DFT results

According to DFT (PBEsol), Hf (hafnium metal) [Fm-3m, No. 225] has an a-axis length of 4.413 angstrom, a mass per unit volume of 13.80 g/cm3 and a mean distance to the closest neighbouring atom of 3.120 angstrom. As measured, Hf (P63/mmc) has a density of 13.09 g/cm³ (at STP).
At the DFT (PBEsol) level, β-carborundum (at 3 GPa) shows an a-axis length of 4.340 angstrom, a mass per unit volume of 3.258 g/cm3, a mean distance to the closest neighbouring atom of 1.879 angstrom, a shortest bond length from Si to its first coordination sphere of 1.879 angstrom, a maximum first-shell bond length around silicon of 1.879 angstrom and a volume strain ε$_{V}$ of -1.314 %. Measurements on SiC (β (fcc), F-43m) at ambient pressure find a = 4.359 Å. Measurements on SiC (β, F-43m) at ambient pressure find a density of 3.2 g/cm³ (powder).
According to DFT (PBEsol), LaPb$_{3}$ [Pm-3m, No. 221] has an a-axis length of 4.880 angstrom, a mass per unit volume of 10.87 g/cm3, a mean distance to the closest neighbouring atom of 3.451 angstrom and an average distance from Pb to its 12 nearest neighbors of 3.451 angstrom. Experiment gives it a = 4.903 Å (ordered Cu3Au type).
At the DFT (PBEsol) level, CN$_{2}$Nb$_{2}$W [P3m1, No. 156] shows an a-axis length of 2.923 angstrom, a lattice parameter c of 8.567 angstrom, a mass per unit volume of 10.73 g/cm3 and a mean distance to the closest neighbouring atom of 2.187 angstrom.
According to DFT (PBEsol), AlN (aluminium nitride) has an a-axis length of 3.113 angstrom, a lattice parameter c of 4.982 angstrom, a mass per unit volume of 3.256 g/cm3, a mean distance to the closest neighbouring atom of 1.891 angstrom, a shortest bond length from Al to its first coordination sphere of 1.891 angstrom and a maximum first-shell bond length around aluminum of 1.903 angstrom. In the lab, it shows a = 3.11, c = 4.975 Å (hcp) and a density of 3.26 g/cm³ (2H).
At the DFT (PBEsol) level, ZnSiN$_{2}$ (zinc silicon nitride) [R3m, No. 160] (biaxially strained by +4.5% in the (11-20) plane) shows an a-axis length of 3.143 angstrom, a lattice parameter c of 16.17 angstrom, a mass per unit volume of 4.530 g/cm3, a mean distance to the closest neighbouring atom of 1.795 angstrom, a shortest bond length from N to its first coordination sphere of 1.676 angstrom and a maximum first-shell bond length around nitrogen of 2.248 angstrom.
According to DFT (PBEsol), L12 GeNi$_{3}$ (uniaxial strain ε = +0.8% along [111]) has an a-axis length of 3.530 angstrom, a mass per unit volume of 9.393 g/cm3, a mean distance to the closest neighbouring atom of 2.487 angstrom, a shortest bond length from Ge to its first coordination sphere of 2.487 angstrom, a maximum first-shell bond length around germanium of 2.504 angstrom and a mean transverse strain ε$_{trans}$ of -0.207 %. In the lab, unstrained GeNi3 (ordered Cu3Au type, Pm-3m) shows a = 3.57 Å.
At the DFT (PBEsol) level, Au5Sn [R32] (+1.6% uniaxial strain along [0001]) shows an a-axis length of 5.040 angstrom, a lattice parameter c of 14.70 angstrom, a mass per unit volume of 17.00 g/cm3, a mean distance to the closest neighbouring atom of 2.889 angstrom, a shortest bond length from Sn to its first coordination sphere of 2.911 angstrom and a maximum first-shell bond length around tin of 2.978 angstrom. When unstrained Au5Sn (ζ', hcp, R32) is measured, the density is 17.08 g/cm³. When unstrained Au5Sn (R32) is measured, a = 5.092, c = 14.333 Å (diffraction).